{"compound": "MgZn2O3", "space_group": "P3m1", "system": "+2.4% uniaxial strain along [11-20], other dimensions held", "method": "GW (G0W0 from r2SCAN)", "calculated bandgap [eV]": 2.94, "experiment": "MgZn2O3 (alloy, P63mc): band gap 3.99 eV (film, optical transmission)"}
{"compound": "SrCuCrS3", "space_group": "Cmcm", "system": "spins parallel", "method": "hybrid DFT (HSE06)", "calculated bandgap [eV]": 1.11}
{"compound": "Y₅Rh₂O₁₂", "space_group": "#12", "system": "at 16 GPa", "method": "DFT (r2SCAN)", "calculated bandgap [eV]": 0.00}
{"compound": "SrMoO₄ (strontium molybdate(VI))", "space_group": "#141", "method": "B3PW91", "calculated bandgap [eV]": 5.85}
{"compound": "La₂SiO₅ (lanthanum monosilicate)", "space_group": "#15", "system": "-3% biaxial strain in the (001) plane", "method": "DFT-PBEsol", "calculated bandgap [eV]": 4.07, "experiment": "La2SiO5 (P21/c): optical gap 4.94 eV (undoped, indirect-allowed Tauc plot, diffuse reflectance)"}
{"compound": "Zn₃SeTe₂", "space_group": "#119", "method": "DFT-PBEsol", "calculated bandgap [eV]": 1.02}
{"compound": "Sn₃Se₅Te", "space_group": "#146", "method": "r2SCAN+D3(BJ)", "calculated bandgap [eV]": 0.59}
{"compound": "Ba3CoNb2O9", "space_group": "P-3m1", "method": "DFT (LDA)", "calculated bandgap [eV]": 0.00}
{"compound": "C₁₄H₁₂N₂S₄", "space_group": "#2", "system": "at 2 GPa", "method": "HSE06+D3", "calculated bandgap [eV]": 1.66}
{"compound": "CO₂ (carbon dioxide)", "space_group": "#180", "method": "GLLB-SC", "calculated bandgap [eV]": 10.03}
{"compound": "Sn6TeSe", "space_group": "Pmm2", "method": "hybrid DFT (HSE06)", "calculated bandgap [eV]": 0.00}
{"compound": "Ag₅Mg₃", "space_group": "#12", "system": "on the lattice of Ag5Ga3", "method": "hybrid DFT (HSE06)", "calculated bandgap [eV]": 0.00}
{"compound": "ordered MoS₁.₅Te₀.₂₅Se₀.₂₅", "space_group": "#1", "method": "B3PW91", "calculated bandgap [eV]": 1.75}
{"compound": "GaBiSe₂", "space_group": "#166", "system": "on the lattice of GaBiTe2", "method": "hybrid DFT (HSE06)", "calculated bandgap [eV]": 0.47}
{"compound": "Pb₂SnZnSe₄", "space_group": "#123", "method": "hybrid DFT (HSE06)", "calculated bandgap [eV]": 0.22}
{"compound": "BaAu2SnSeS3", "space_group": "P1", "method": "HISS", "calculated bandgap [eV]": 2.08}
{"compound": "Cr₂Ir", "space_group": "#227", "method": "BEEF-vdW", "calculated bandgap [eV]": 0.00}
{"compound": "In₂Ga₄SeS₅", "space_group": "#8", "system": "+3.6% shear strain between [010] and [100]", "method": "HSE06+D3(BJ)", "calculated bandgap [eV]": 1.97}
{"compound": "La2Ir3NiP4", "space_group": "P-4m2", "method": "SCAN+rVV10", "calculated bandgap [eV]": 0.00}
{"compound": "ordered Hf₀.₅Zr₀.₂₅Ti₀.₂₅N", "space_group": "#12", "system": "+3% biaxial strain in the (100) plane, other dimensions held", "method": "DFT (r2SCAN)", "calculated bandgap [eV]": 0.00}
{"compound": "Al₆Si₅", "space_group": "#167", "system": "-1% uniaxial strain along [0001]", "method": "hybrid DFT (HSE06)", "calculated bandgap [eV]": 1.08}
{"compound": "C4H9NO4Se", "space_group": "Pc", "system": "at 2 GPa", "method": "HSE06+D3", "calculated bandgap [eV]": 5.09}
{"compound": "ZrTi2SnS8", "space_group": "C2/m", "system": "+3% shear strain between [010] and [001]", "method": "GFN1-xTB (tight binding)", "calculated bandgap [eV]": 0.00}
{"compound": "RuZrNbN₂", "space_group": "#160", "method": "DFT-PBEsol", "calculated bandgap [eV]": 0.00}
{"compound": "Hf₃NbSe₈", "space_group": "#187", "system": "on the lattice of Mo3NbSe8", "method": "HSE06+D3(BJ)", "calculated bandgap [eV]": 0.00}
{"compound": "RhSn₂", "space_group": "#140", "system": "+2% biaxial strain in the (001) plane", "method": "hybrid DFT (HSE06)", "calculated bandgap [eV]": 0.00, "experiment": "unstrained RhSn2 (C16, I4/mcm): band gap 0 eV (a metal, no gap)"}
{"compound": "KNaThCl₆", "space_group": "#8", "method": "hybrid DFT (HSE06)", "calculated bandgap [eV]": 6.53}
{"compound": "Cs₂YScSe₄", "space_group": "#164", "system": "+3.6% biaxial strain in the (11-20) plane, other dimensions held", "method": "hybrid DFT (HSE06)", "calculated bandgap [eV]": 2.48}
{"compound": "Ni₆CuAgIn₄", "space_group": "#139", "system": "on the lattice of Ni6CuAgAl4", "method": "hybrid DFT (HSE06)", "calculated bandgap [eV]": 0.00}
{"compound": "InAlTeSe2", "space_group": "Cm", "method": "HSE12s", "calculated bandgap [eV]": 1.00}
{"compound": "ordered Hf₀.₇₅Zr₀.₂₅Se₂", "space_group": "#166", "method": "DFT (r2SCAN)", "calculated bandgap [eV]": 0.65}
{"compound": "WPt₃", "space_group": "#194", "system": "on the lattice of WRh3", "method": "DFT (LDA)", "calculated bandgap [eV]": 0.00}